KLi₂P (R3m) / PET-OMat-S (machine-learned potential) / enthalpy of formation -0.55 eV/atom
TiCu₅ (Cmmm) / LDA / calculated E_g 0.00 eV
K₂CaIBr₃ (Cm), [010] axis strained by +3%, remaining dimensions unchanged / DD-RSH-CAM / calculated E_g 6.22 eV
In6PAs4Sb (P3m1) / PET-OMat-S (machine-learned potential) / lowest zone-centre optic mode frequency (negative when imaginary) 22.74 cm⁻¹
AgSe (C2/m) / HSE06 (remark: doubtful: it relaxed to a cell whose proportions differ from the given one's by over 8%) / N(E) within ~0.4 eV of E_F 0.197 states/eV per atom
Sr₃Sc₄O₉ (R3) / MACE-MPA-0 (machine-learned potential) / enthalpy of formation -3.39 eV/atom
TiCu₂Ga (Fm-3m) / r2SCAN+SOC / V/N 13.2 Å^3/atom
FrCs₂I₃Cl₆ (C2/m) / r2SCAN (remark: doubtful) / hole effective mass m_h* harmonically averaged over directions 1.524 m₀
WVSi2 (P4mm) / PBEsol / lowest zone-centre optic mode frequency (negative when imaginary) 185.7 cm⁻¹ / phonon-limited basal-plane resistivity at room temperature 18.51 uOhm cm / ρ_ph(300 K) along c 85.13 uOhm cm / total EPC strength λ 0.346 / electronic mean free path ℓ at room temperature 6.758 nm
Ba₂Cu₂HfSe₄S (Cm) / MACE-MPA-0 (machine-learned potential) / Hill shear modulus 21.95 GPa / VRH-averaged elastic modulus E 56.61 GPa / maximum zone-centre vibrational frequency of the computational cell 268.4 cm⁻¹ / energy of mixing ΔE_mix (reference states: Ba₂Cu₂HfS₅ and Ba₂Cu₂HfSe₅, both in space group C2/m) 4.540 meV per atom / ν_H 0.290 / longitudinal sound velocity v_l (polycrystalline) 3.490 km/s
BaSrBi₂O₂Se₃ (Cm) / HSE06 / a-axis lattice constant 13.88 Å / length of lattice vector b 4.147 Å / c-axis length 9.769 Å / ρ 6.488 g cm⁻³ / average nearest-neighbor distance 2.460 Å / interaxial angle β in the conventional cell 123.9 degrees
TiRuAl4 (Cmmm) / HSE06 / N(E) within ~0.2 eV of E_F 0.228 states/eV per atom
CdHgS2 (I-42d) / r2SCAN (remark: without LO-TO splitting) / ω_max(Γ) 282 cm⁻¹
ordered CdSn₀.₅Si₀.₅As₂ (I-4) / LDA / enthalpy of formation -0.09 eV/atom
Mo (molybdenum) (Im-3m), +1.6% equibiaxial strain in (110), other strain components zero / r2SCAN+D3(BJ) / N(E) within ~0.2 eV of E_F 0.574 states/eV per atom / average v_F 8.105 10⁵ m/s / Drude plasma energy ħω_p averaged over directions 8.467 eV / ρ_0λ averaged over transport directions 6.400 10⁻¹⁶ Ω m² / strain-induced change in total energy 15.19 meV per atom / average in-plane normal stress (+ tensile, − compressive) 9.468 GPa; vs observed: Mo (Im-3m): product of resistivity and mean free path 7.7 10⁻¹⁶ Ω m² (film, 295 K, by Fuchs' model, Fuchs-Sondheimer fit of resistivity against thickness); unstrained Mo (Im-3m): plasma energy 7.5 eV
BaCaGa (P-1) / BEEF-vdW / N(E) within ~0.4 eV of E_F 0.804 states/eV per atom
VSnS₃Se (Pm) / rVV10 (remark: without LO-TO splitting) / ω_max(Γ) 313 cm⁻¹
BaFe₂Sb₂ (I4/mmm) / PBEsol+SOC (remark: not the ground state) / calculated E_g 0.00 eV
K₂HfCl₂I₄ (C2/m) / GW (G₀W₀@r2SCAN) / calculated E_g 4.33 eV
HfCu (P4/nmm) / r2SCAN / N(E) within ~0.2 eV of E_F 0.511 states/eV per atom / average v_F 4.846 10⁵ m/s
MnPt (platinum manganese) (Pmma) / PBEsol / enthalpy of formation -0.25 eV/atom
YHg₂ (P6/mmm) / PBEsol / N(E) within ~0.2 eV of E_F 0.594 states/eV per atom / average v_F 6.062 10⁵ m/s
InGa₅ScP₇ (R3m) / revPBE0+SOC / V/N 22.2 Å^3/atom
LuCo2BGe (I4mm) / MACE-MPA-0 (machine-learned potential) / incompressibility 119 GPa
W₂CuNi (P4/mmm) / PET-OMat-S (machine-learned potential) / lowest zone-centre optic mode frequency (negative when imaginary) 97.46 cm⁻¹
LiYTe₂ (P3m1) / HSE06 / calculated E_g 2.06 eV
AcGaF₆ (R-3m), at 4 GPa / HSE06 / volumetric change -3.458 %
RhPt₂NiAl₄ (Cmmm) / PBEsol (remark: without LO-TO splitting) / ω_max(Γ) 367 cm⁻¹
ordered CaInI₁.₅Cl₁.₅ (Cm) / PBEsol (remark: doubtful: two programs disagree under PBEsol) / conduction-band effective mass 3.01 m₀
AgMnO₂ (P2/c) / PBEsol / ρ 6.828 g cm⁻³ / average nearest-neighbor distance 2.009 Å / a-axis lattice constant 2.832 Å / length of lattice vector b 8.995 Å / c-axis length 4.670 Å / interaxial angle β in the conventional cell 127.2 degrees
CsBrF₂ (Pnnm), at 8 GPa / HSE06+BSE / lowest direct exciton binding energy 2.733 eV / E_X (lowest bright state) 3.910 eV
NaCl-type magnesium selenide, [001] axis strained by +2.4%, remaining dimensions unchanged / PET-OMat-S (machine-learned potential) / strain-induced change in total energy 4.032 meV per atom / stress along the uniaxial loading direction (positive for tension) 2.397 GPa